(010) cotunnite-type barium hydride surface, thickness t = 8.2 Å by PBEsol => slab thickness between the outermost nuclei 6.734 Å, shortest interatomic distance 2.455 Å
(110) B1 magnesia surface, thickness t = 10.5 Å by revTPSS => calculated smallest direct gap 2.226 eV [experimental value: bulk MgO (Fm-3m): band gap 7.8 eV]
Lu2CoAl8 (Cmmm), Ti substituting for Lu, 1 in 6 by PBE => DOS near E_F (about ±0.4 eV) 0.324 states/eV per atom
(110) Nb5CN4 surface (I4/m, tetragonal), thickness t = 14.8 Å by PBEsol => DOS near E_F (about ±0.2 eV) 0.396 states/eV per atom